Computed values

When monoclinic W4SSe6Te in Cm (-1.5% (100) biaxial strain) is calculated with optB88-vdW (remark: doubtful), the effective mass of electrons is 0.48 m₀. We ran PBEsol on Y2Al2GeSi in Amm2 (at 8 GPa) and found that its length of lattice vector a is 5.553 Å, its b-axis lattice constant is 3.916 Å, its c-axis lattice parameter is 9.987 Å, its calculated density is 5.085 g/cm^3, its mean nearest-neighbour (NN) spacing is 2.673 Å and its distance from germanium to the closest atom in its first coordination shell is 2.630 Å. When orthorhombic Pt2CoGe2 in Amm2 (external pressure of 2.5 GPa) is calculated with PBE, the length of lattice vector a is 7.503 Å, the b-axis lattice constant is 3.421 Å, the c-axis lattice parameter is 11.79 Å, the calculated density is 13.04 g/cm^3, the mean nearest-neighbour (NN) spacing is 2.463 Å and the average distance from the Co site to its 10 nearest neighbors is 2.618 Å. We ran BLYP on tetragonal NbRuCo3Cu3 in P-4m2 and found that its density of states within about 0.2 eV of the Fermi energy is 0.954 states/eV per atom, its near-EF spin polarization is -42.29 % and its largest local magnetic moment (spin contribution) is 1.264 Bohr magnetons. Measurements on unstrained KNiF3 (perovskite, Pm-3m) find an ordered moment of 2.2 μB (for Ni). We ran PBEsol on perovskite potassium trifluoronickelate (+1.5% (001) biaxial strain) (remark: not the ground state) and found that its largest local magnetic moment (spin contribution) is 1.725 Bohr magnetons. We ran PBEsol on trigonal Mg2CdZnO4 in P3m1 and found that its length of lattice vector a is 3.325 Å, its c-axis lattice parameter is 10.78 Å, its calculated density is 4.673 g/cm^3, its mean nearest-neighbour (NN) spacing is 1.993 Å, its distance from magnesium to the closest atom in its first coordination shell is 1.963 Å and its largest Mg–ligand distance in the first coordination shell is 1.999 Å. Experiment gives unstrained SiO2 (P42/mnm) an optical gap of 8.75 eV (single crystal, 290 K, optical absorption threshold). We ran PBEsol on α-quartz silicon dioxide in P3_221 (+2% (0001) biaxial strain) and found that its theoretical min. direct gap is 5.924 eV. We ran LDA on SnSiO4 in C2 (-0.8% uniaxial strain along [010]) (remark: doubtful) and found that its hole effective mass (harmonic mean over directions) is 4.746 m₀. When GeSi2O6 in C222 (+1% uniaxial strain along [010]) is calculated with rigid-ion Morse (force field), the volume per atom is 14.9 Å3/atom. When cubic ScHfCo2 in Pm-3m is calculated with LDA (VWN) (remark: doubtful: it includes the strain energy of another functional's geometry), the total-energy difference E − E(ordered Fm-3m) is -2.438 meV/atom. When monoclinic VPt2Se6 in C2/m (-4.5% (001) biaxial strain) is calculated with PBE+rVV10L, the density of states within about 0.2 eV of the Fermi energy is 0.494 states/eV per atom, the near-EF spin polarization is 66.06 % and the largest local magnetic moment (spin contribution) is 1.334 Bohr magnetons. We ran GW (G0W0@PBE) on alpha-lithium metaaluminate (-0.5% uniaxial strain parallel to [0001]) and found that its theoretical min. direct gap is 9.412 eV. We ran LDA on orthorhombic FeBiCl in Pmn2_1 and found that its density of states within about 0.2 eV of the Fermi energy is 0.961 states/eV per atom, its near-EF spin polarization is -50.51 % and its largest local magnetic moment (spin contribution) is 2.492 Bohr magnetons. When trigonal Ta6C2N in P312 (+1.5% biaxial (0001) strain at constant perpendicular cell length) is calculated with PBE, the mean nearest-neighbour (NN) spacing is 2.198 Å, the distance from tantalum to the closest atom in its first coordination shell is 2.196 Å and the largest Ta–ligand distance in the first coordination shell is 2.208 Å. When trigonal Li2TaOF5 in P3_1 is calculated with LDA, the hole effective mass (harmonic mean over directions) is 3.210 m₀. When Cd2B2O5 in P-1 (+0.5% biaxial strain in the (010) plane) is calculated with PBE+D3, the effective mass of electrons is 0.44 m₀.